Calculated properties

formula & symmetry & system & functional & remark & result & experiment \\
\hline
LaLiNBr & R3m & - & MGGAC & - & direction-averaged hole mass m_h (harmonic mean) 1.177 m_0 & - \\
TiAs & P-6m2 & ε_biax = -1% in the (0001) plane & LDA & - & magnetic moment 0.30 μB/atom & - \\
ZrKCsF6 & P312 & ε_biax = -4.5% in the (10-10) plane & LDA & - & volume per atom 20.1 Å³/atom & - \\
AgZr2Y2 & I4/mmm & - & r²SCAN & - & heat of formation -0.06 eV/atom & - \\
Sn2GeSiO8 & C2/m & - & HSE12s & - & calculated bandgap energy 3.87 eV & - \\
Zn3BeMg2Te6 & P3m1 & - & HSE & - & calculated E_g^dir 2.465 eV & - \\
Ti2SnCaO6 & Amm2 & - & GGA-PBEsol & - & volume per atom 12.6 Å³/atom & - \\
CsBeAs & P-6m2 & - & PET-MAD-S 1.6 (machine-learned potential) & - & volume per atom 26.1 Å³/atom & - \\
hR24-WB3 & - & - & LAK & - & volume per atom 9.3 Å³/atom & - \\
NiCuO2 & C2/m & +1% (001) biaxial strain, out-of-plane dimension fixed & r²SCAN+rVV10 & doubtful & largest local magnetic moment (spin contribution) 1.559 μB; strain-induced change in total energy 2.467 meV/atom; mean in-plane stress (negative in compression) 4.107 GPa & - \\
InV3 & P4/mmm & - & r²SCAN & - & volume per atom 15.2 Å³/atom & - \\
AlZnCuAu & F-43m & - & HSE & - & calculated bandgap energy 0.00 eV & - \\
Ga9Mo2Ti & Fmmm & - & vdW-DF3-opt1 & - & heat of formation -0.20 eV/atom & - \\
VGe2 & I4/mmm & - & mBEEF & - & heat of formation -0.18 eV/atom & - \\
RhZr2Mg & P4mm & under uniaxial strain of +1.5% in the [110] direction & GGA-PBEsol & - & volume per atom 19.3 Å³/atom & - \\
LaScSe2O2 & Aea2 & - & HSE & - & heat of formation -2.55 eV/atom & - \\
SrMg5 & P6/mmm & - & r²SCAN+SOC & - & volume per atom 27.9 Å³/atom & - \\
Os2SrO6 & P-31m & - & LDA & - & bulk modulus 108 GPa & - \\
GaCs2AgF6 & P-3m1 & with the lattice vectors of AgTl2GaF6 & r²SCAN & - & static dielectric constant 6.8 & - \\
ordered SnSe0.2Te0.8 & R-3m & - & r²SCAN & - & volume per atom 31.2 Å³/atom & - \\
Ir6Hf3Mg2Li & Immm & - & GGA-PBEsol & - & density of states N(E) averaged over approximately E_F ± 0.4 eV 0.294 states/eV per atom; Voigt–Reuss–Hill shear modulus 89.56 GPa; Hill-averaged Young's modulus 233.5 GPa; ν (Hill average) 0.303; polycrystalline longitudinal sound velocity 4.512 km/s; transverse sound velocity v_t of the polycrystalline aggregate 2.397 km/s & - \\
chalcopyrite GaAgS2 & - & ε_biax = -1.5% in the (110) plane & GGA-PBEsol & - & volume per atom 20.6 Å³/atom & unstrained GaAgS2 (I-42d): volume = 21.15 Å³/atom (diffraction) \\
Pb3PtBa & I4mm & - & r²SCAN & doubtful & density of states N(E) averaged over approximately E_F ± 0.2 eV 0.353 states/eV per atom & - \\
Li3NaCl2I2 & C2 & - & HSE06+BSE & - & E_B of the lowest-lying direct exciton 0.725 eV; lowest bright exciton energy 4.452 eV; refractive index at 589 nm including excitonic effects 1.891 & - \\